- cubic CsPbCl3 (Pm-3m): r2SCAN+rVV10 slope of Eg versus pressure -176 meV/GPa, calculated volume deformation potential of the band gap aV 4.70 eV, calculated dE_g^dir/d ln V 4.70 eV, incompressibility K 26.8 GPa [lab value: bulk modulus = 20.5 GPa (cubic perovskite, 323 K, adiabatic, from single-crystal constants, pulse ultrasonic elastic constants)]
- BiCrO6Te (P-31c, no. 163): r2SCAN+U slope of Eg versus pressure 13.5 meV/GPa, calculated volume deformation potential of the band gap aV -1.98 eV, calculated dE_g^dir/d ln V -2.12 eV, logarithmic derivative of the magnetic moment with respect to volume 0.12, incompressibility K 147 GPa
- IrF3 (Fd-3m): DFT (r2SCAN) slope of Eg versus pressure 135 meV/GPa, calculated volume deformation potential of the band gap aV -5.25 eV, calculated dE_g^dir/d ln V -5.40 eV, incompressibility K 38.9 GPa
- AgScTe2 (P-42_1m, no. 113): r2SCAN+rVV10 slope of Eg versus pressure -14.5 meV/GPa, calculated volume deformation potential of the band gap aV 0.79 eV, calculated dE_g^dir/d ln V 0.65 eV, incompressibility K 54.3 GPa
- ordered Mg0.5Zn0.5SO4 (P2_1/c, no. 14): DFT (r2SCAN) slope of Eg versus pressure 85.3 meV/GPa, calculated volume deformation potential of the band gap aV -6.09 eV, calculated dE_g^dir/d ln V -7.59 eV, incompressibility K 71.4 GPa
- Ir2NbSb2Sc (Pmn2_1, no. 31): DFT (r2SCAN) slope of Eg versus pressure -2.8 meV/GPa, calculated volume deformation potential of the band gap aV 0.45 eV, calculated dE_g^dir/d ln V -0.11 eV, incompressibility K 160 GPa
- C2H5CuO4P (P2_1/c, no. 14): r2SCAN+rVV10 slope of Eg versus pressure -36.2 meV/GPa, calculated volume deformation potential of the band gap aV 0.78 eV, calculated dE_g^dir/d ln V 0.38 eV, logarithmic derivative of the magnetic moment with respect to volume 0.02, incompressibility K 21.4 GPa
- CuF4Mg (I4/mcm, no. 140): DFT (r2SCAN) slope of Eg versus pressure 0.4 meV/GPa, calculated volume deformation potential of the band gap aV -0.05 eV, calculated dE_g^dir/d ln V -0.03 eV, logarithmic derivative of the magnetic moment with respect to volume 0.05, incompressibility K 111 GPa
- MnS6Sr5 (C2/m, no. 12): r2SCAN+rVV10 slope of Eg versus pressure -58.4 meV/GPa, calculated volume deformation potential of the band gap aV 3.35 eV, calculated dE_g^dir/d ln V 3.50 eV, logarithmic derivative of the magnetic moment with respect to volume 0.01, incompressibility K 57.4 GPa
- Ba5SiSb2 (Pnma): r2SCAN+rVV10 slope of Eg versus pressure -13.1 meV/GPa, calculated volume deformation potential of the band gap aV 0.34 eV, calculated dE_g^dir/d ln V 0.06 eV, incompressibility K 25.9 GPa
- ordered Zr0.5Ti0.5O2 (C2/m, no. 12): DFT (r2SCAN) slope of Eg versus pressure 18.3 meV/GPa, calculated volume deformation potential of the band gap aV -3.28 eV, calculated dE_g^dir/d ln V -2.93 eV, incompressibility K 179 GPa [lab value: Zr0.5Ti0.5O2 (columbite-type (alpha-PbO2), disordered cations, Pbcn): bulk modulus = 144 GPa (ceramic, 300 K, high-pressure x-ray diffraction)]
- C12H22Si2 (P21/c): r2SCAN+rVV10 slope of Eg versus pressure -89.2 meV/GPa, calculated volume deformation potential of the band gap aV 0.80 eV, calculated dE_g^dir/d ln V 0.56 eV, incompressibility K 9.0 GPa
- Mn9O16Zn3 (P-4m2, no. 115): r2SCAN+U slope of Eg versus pressure -14.1 meV/GPa, calculated volume deformation potential of the band gap aV 2.12 eV, calculated dE_g^dir/d ln V 2.09 eV, logarithmic derivative of the magnetic moment with respect to volume 0.20, incompressibility K 150 GPa
- GePTe (Pnna, no. 52): r2SCAN+rVV10 slope of Eg versus pressure -302 meV/GPa, calculated volume deformation potential of the band gap aV 4.06 eV, calculated dE_g^dir/d ln V 1.93 eV, incompressibility K 13.5 GPa
- RbAuF6 (R-3): DFT (r2SCAN) slope of Eg versus pressure -19.2 meV/GPa, calculated volume deformation potential of the band gap aV 0.35 eV, calculated dE_g^dir/d ln V 0.35 eV, incompressibility K 18.3 GPa
- N2OSrTa (C2/m, no. 12): DFT (r2SCAN) slope of Eg versus pressure 9.7 meV/GPa, calculated volume deformation potential of the band gap aV -1.18 eV, incompressibility K 122 GPa
- In2S3 (P6_1, no. 169): r2SCAN+rVV10 slope of Eg versus pressure -15.9 meV/GPa, calculated volume deformation potential of the band gap aV 0.45 eV, calculated dE_g^dir/d ln V 0.45 eV, incompressibility K 28.4 GPa [lab value: In2S3 (I41/amd): bulk modulus = 57 GPa (powder, 300 K, synchrotron X-ray diffraction in a diamond anvil cell); In2S3 (spinel, Fd-3m): pressure slope of the gap = 76 meV/GPa (298 K, indirect gap, optical absorption)]
- GaS3Sb (Pnma, no. 62): r2SCAN+rVV10 slope of Eg versus pressure -56.3 meV/GPa, calculated volume deformation potential of the band gap aV 1.25 eV, calculated dE_g^dir/d ln V 1.83 eV, incompressibility K 22.2 GPa
- Br10CoY6 (P-1, no. 2): r2SCAN+rVV10 slope of Eg versus pressure -7.9 meV/GPa, calculated volume deformation potential of the band gap aV 0.18 eV, calculated dE_g^dir/d ln V 0.10 eV, logarithmic derivative of the magnetic moment with respect to volume 0.54, incompressibility K 22.8 GPa
- FNbO4Zr (P222_1, no. 17): DFT (r2SCAN) slope of Eg versus pressure -0.5 meV/GPa, calculated volume deformation potential of the band gap aV 0.07 eV, calculated dE_g^dir/d ln V 0.12 eV, incompressibility K 149 GPa
- ordered Ga0.5Al0.5PS4 (P222, no. 16): r2SCAN+rVV10 slope of Eg versus pressure -17.3 meV/GPa, calculated volume deformation potential of the band gap aV 0.19 eV, calculated dE_g^dir/d ln V 0.88 eV, incompressibility K 11.2 GPa
- Rb2TeSe4 (C2/m): r2SCAN+rVV10 slope of Eg versus pressure -77.2 meV/GPa, calculated volume deformation potential of the band gap aV 1.56 eV, calculated dE_g^dir/d ln V 1.09 eV, incompressibility K 20.2 GPa
- ordered Hf0.5Ti0.5IrSb (Pm, no. 6): DFT (r2SCAN) slope of Eg versus pressure 5.8 meV/GPa, calculated volume deformation potential of the band gap aV -0.98 eV, calculated dE_g^dir/d ln V -0.99 eV, incompressibility K 170 GPa
- glaserite-type HoK3O8V2: DFT (r2SCAN) (remark: 4f levels left out) slope of Eg versus pressure 8.4 meV/GPa, calculated volume deformation potential of the band gap aV -0.42 eV, calculated dE_g^dir/d ln V -0.40 eV, incompressibility K 49.4 GPa
- ordered Ba0.5Sr0.5Ga2O4 (Imm2, no. 44): DFT (r2SCAN) slope of Eg versus pressure 31.2 meV/GPa, calculated volume deformation potential of the band gap aV -2.68 eV, calculated dE_g^dir/d ln V -2.68 eV, incompressibility K 85.9 GPa
- In2Se5 (C2/m, no. 12): r2SCAN+rVV10 slope of Eg versus pressure -21.2 meV/GPa, calculated volume deformation potential of the band gap aV 0.43 eV, calculated dE_g^dir/d ln V 0.34 eV, incompressibility K 20.4 GPa
- Bi2CuF12 (P-1, no. 2): r2SCAN+rVV10 slope of Eg versus pressure -29.1 meV/GPa, calculated volume deformation potential of the band gap aV 0.82 eV, calculated dE_g^dir/d ln V 0.84 eV, logarithmic derivative of the magnetic moment with respect to volume -0.14, incompressibility K 28.3 GPa
- Sr4N2IBr (R-3m): r2SCAN+rVV10 slope of Eg versus pressure -36.3 meV/GPa, calculated volume deformation potential of the band gap aV 1.83 eV, calculated dE_g^dir/d ln V 1.83 eV, incompressibility K 50.4 GPa
- cubic OSZr: DFT (r2SCAN) slope of Eg versus pressure -5.3 meV/GPa, calculated volume deformation potential of the band gap aV 0.76 eV, calculated dE_g^dir/d ln V -0.31 eV, incompressibility K 143 GPa
- Ba4O10Ru3 (Cmce, no. 64): DFT (r2SCAN) slope of Eg versus pressure -1.4 meV/GPa, calculated volume deformation potential of the band gap aV 0.15 eV, calculated dE_g^dir/d ln V 0.19 eV, logarithmic derivative of the magnetic moment with respect to volume 0.79, incompressibility K 108 GPa [lab value: bulk modulus = 113.3 GPa (X-ray diffraction to 5.4 GPa)]
- C4F6MoO4 (P-1, no. 2): r2SCAN+U+rVV10 slope of Eg versus pressure -117 meV/GPa, calculated volume deformation potential of the band gap aV 1.61 eV, calculated dE_g^dir/d ln V 1.56 eV, logarithmic derivative of the magnetic moment with respect to volume 0.16, incompressibility K 13.8 GPa
- CH4NaO7P2Sm (P21/c): r2SCAN+rVV10 (remark: 4f levels left out) slope of Eg versus pressure 85.0 meV/GPa, calculated volume deformation potential of the band gap aV -5.20 eV, calculated dE_g^dir/d ln V -5.13 eV, incompressibility K 61.2 GPa